DFT results

| crystal | symmetry | system | lab value | functional | average volume per atom [Å3/atom] |
|---|---|---|---|---|---|
| ordered PdAl1.75In0.25 | P-43m | - | - | DFT-LDA | 17.2 |
| Al2Si2TeS | P2/m | - | - | optPBE-vdW | 25.3 |
| Sc2AsTe | P6_3/mmc | (0001) plane strained biaxially by -3% | - | PET-OMat-S (machine-learned potential) | 22.2 |
| NbRhSn half-Heusler | - | uniaxial [111] strain of -0.75% | unstrained NbRhSn (F-43m): volume = 19.21 Å³/atom (diffraction) | PET-MAD-S 1.6 (machine-learned potential) | 19.5 |